Simulation summary

tetragonal CuSnO2 [P4mm, no. 99], 2D form, 3 layers
functional: PBE+D3(BJ)
remark: doubtful: the k-mesh, or the interpolation on it, may be too coarse
E_vac − E_F: 5.04 eV

orthorhombic Ru2ThB2 [Fddd, no. 70], point defect Fe_Ru, 12.5% Fe
functional: PBEsol
density of states within about 0.4 eV of the Fermi energy: 0.388 states/eV per atom

monoclinic FeKCl4 [P21/c, no. 14], neutral point defect O_i, 24-atom cell
functional: PBE0
computed largest gap near E_F: 3.889 eV
computed highest occupied to lowest unoccupied eigenvalue gap: 3.889 eV
total spin magnetic moment of the cell: 20 μ_B
highest spin moment of any atom: 4.024 μ_B

monoclinic TaNb4C2N3 [Pm, no. 6]
functional: r2SCAN
remark: doubtful: it includes the strain energy of another functional's geometry
mixing energy relative to Nb4TaN5 and Nb4TaC5 in the Amm2 structure: -28.49 meV/atom

zinc-blende CdSe, (110) surface plane, 6.6 Å film
functional: Stillinger-Weber (force field)
E_surf: 0.78 J/m^2

NaSb [P21/c]
functional: r2SCAN
V/N: 29.8 Å^3/atom
experiment: volume 29.80 Å³/atom (diffraction)

monoclinic WNbS4 [Pm, no. 6], 2D form, 1 layer
functional: rev-vdW-DF2
E_vac − E_F: 6.03 eV

chalcopyrite GaAgS2 [I-42d, no. 122], (110) surface plane, 8.2 Å film
functional: PBE
E_surf: 0.34 J/m^2

PbCdTe2 [R3m], sheet, 3 layers
functional: PBE+D3(BJ)
remark: doubtful
conduction band minimum below the vacuum level: 4.78 eV

C40 TaSi2, (0001) surface plane, 8.8 Å film
functional: PBEsol
density of states within about 0.2 eV of the Fermi energy: 0.785 states/eV per atom

Sb2Te3, sheet
functional: PBE+D4
ionization potential (IP): 4.99 eV

trigonal AlGa2PAs2 [P3m1, no. 156], (11-20) surface plane, 10.0 Å film
functional: PBE
conduction band minimum below the vacuum level: 4.27 eV